Simulation summary

Formula & Symmetry & Theory & Remark & Result & observed \\
\hline
tetragonal aluminum antimonide & P4/mmm & MACE-MPA-0 (machine-learned potential) & without LO-TO splitting & highest phonon wavenumber at q = 0 (without LO–TO splitting) 141 1/cm & AlSb (F-43m): highest zone-centre phonon = 319 cm⁻¹ (infrared reststrahlen reflectivity) \\
hexagonal C$_{2}$CrTi$_{3}$ & P6$_{3}$/mmc & r²SCAN & - & magnetization M 0.32 μB/atom & - \\
CsCl-type NbRu & - & vdW-DF-cx & - & formation energy -0.12 eV/atom & - \\
L12 Co$_{3}$Ta & - & GGA-PBEsol & - & lowest q = 0 optical phonon frequency ν$_{opt}$ (minus sign if imaginary) 172.4 1/cm & - \\